* ZrMn2Zn3 [P4/mmm, No. 123], (001) plane strained biaxially by -3%: DFT (LDA) net magnetization 0.00 μB per atom
* CaWS4 [P2/c, No. 13]: DFT-r2SCAN average volume per atom 22.2 Å^3/atom
* VScO3 [P63/mmc, No. 194]: r²SCAN+rVV10 net magnetization 0.40 μB per atom
* PbSnSeTe [P3m1, No. 156]: DFT (LDA) (remark: doubtful: it includes the strain energy of another functional's geometry) formation energy from the elements -0.15 eV per atom
* W3Te4 [P63/m]: DFT-r2SCAN density 10.27 g/cc, average nearest-neighbor distance ⟨dNN⟩ 2.735 angstrom, lattice parameter a 10.58 angstrom, unit cell dimension c 3.542 angstrom, mean bond length between the W site and its 5 nearest neighbours 2.716 angstrom
* Sn6S2PoTe3 [C2/m, No. 12], under uniaxial strain of +2.25% in the [010] direction: DFT-r2SCAN longest center-to-vertex distance in the Po coordination polyhedron 3.209 angstrom
* B5AlP5As [P3m1], -3% uniaxial strain along [11-20]: MGGAC electronic DOS in a window of about ±0.4 eV centered on the Fermi energy 0.074 states/eV per atom
* RuFeCo4 [Pmmm, No. 47]: SevenNet-0 (machine-learned potential) average volume per atom 11.1 Å^3/atom
* C18H12N2S2 [P-1, No. 2]: r²SCAN+D3(BJ) (remark: doubtful) lattice parameter a 3.789 angstrom
* C10H24Cu2N4O8 [P-1], at 2 GPa: SCAN+rVV10 (remark: not the ground state; doubtful) CBM effective mass 4.76 m_0
* Cd2Sn2Se3Te [P4mm]: DFT-PBEsol average volume per atom 25.6 Å^3/atom
* CaScAg2Ge2 [P-3m1, No. 164]: DFT-r2SCAN density 6.003 g/cc, average nearest-neighbor distance ⟨dNN⟩ 2.757 angstrom, lattice parameter a 4.456 angstrom, unit cell dimension c 7.176 angstrom, mean bond length between the Ag site and its 3 nearest neighbours 2.574 angstrom
* Ti6Ge2Si [P-62m, No. 189]: PET-MAD-S 1.6 (machine-learned potential) lowest q = 0 optical phonon frequency ν_opt (minus sign if imaginary) 133.7 cm-1
* SrPdBr6 [R-3]: DFT-r2SCAN CBM effective mass 1.85 m_0
* B2 WMo [Pm-3m, No. 221]: DFT (LDA) average volume per atom 15.2 Å^3/atom
* Rb2PbTe2 [Ibam, No. 72], +1.5% equibiaxial strain in (001), other strain components zero: ωB97X theoretical smallest direct gap 5.463 eV
* C10H4Br4N2 [Cc, No. 9]: rVV10 average volume per atom 14.9 Å^3/atom; vs observed: volume 15.21 Å³/atom (110 K, diffraction)
* NaBe2Zn2P3 [R3m, No. 160], R3m configuration, 67% heteroatomic pairs: DFT-HSE06 formation energy from the elements -0.33 eV per atom
* Ba2CdO3 [Pnma, No. 62]: DFT (LDA) harmonic mean of the directional hole effective masses 1.939 m_0
* MoPt12 [Im-3, No. 204]: LDA (VWN) electronic DOS in a window of about ±0.4 eV centered on the Fermi energy 1.130 states/eV per atom
* Ca2MoO5 [C2, No. 5]: PBEsol0 theoretical E_gap 5.26 eV
* LaLu2O4 [Cmcm]: DFT-r2SCAN average volume per atom 14.1 Å^3/atom
* Lu2Si2O7 [C2/m], at 4.5 GPa: PET-OMAD-S (machine-learned potential) average volume per atom 12.3 Å^3/atom; vs observed: Lu2Si2O7 (C2/m) at ambient pressure: volume 12.51 Å³/atom (293 K, diffraction)
* Ca3RuFe2O9 [P4/mmm]: DFT-PBEsol average volume per atom 10.8 Å^3/atom
* V4TiC5 [R-3m], -1% biaxial strain in the (0001) plane: DFT-HSE06 electronic DOS in a window of about ±0.2 eV centered on the Fermi energy 0.233 states/eV per atom, E(ε) − E(0) 4.220 meV per atom, average in-plane stress (σxx + σyy)/2 (tensile > 0) -7.743 GPa
* Gd2Mn2O7 [C2/m, No. 12]: PBEsol+SOC maximum site-projected spin moment 6.782 Bohr magnetons, largest single-atom μ_orb (magnitude) 0.022 Bohr magnetons
* fcc argon, at a pressure of 3 GPa: vdW-DF3-opt1 CBM effective mass 0.47 m_0; vs observed: Ar (solid, Fm-3m) at ambient pressure: electron mass 0.5 m_e (from Wannier series of Xe impurity, impurity exciton spectra)
* Cu4ScInAl2S4Se4 [C2, No. 5], (100) plane strained biaxially by +1%: CHGNet 0.3.0 (machine-learned potential) average volume per atom 21.8 Å^3/atom
* trifluoroiodomethane [Cmc21, No. 36], (010) plane strained biaxially by +1.5%: SevenNet-0+D3(BJ) (machine-learned potential) E(ε) − E(0) 0.400 meV per atom, average in-plane stress (σxx + σyy)/2 (tensile > 0) 0.191 GPa
* HgCd2SSe2 [Cm, No. 8]: DFT-r2SCAN formation energy from the elements -0.60 eV per atom
* WMoO6 [R3m], -1.5% biaxial strain in the (0001) plane: DFT-PBEsol average volume per atom 13.8 Å^3/atom
* MnFeGe [P63/mmc], at 9 GPa: DFT-r2SCAN (remark: doubtful) average volume per atom 12.4 Å^3/atom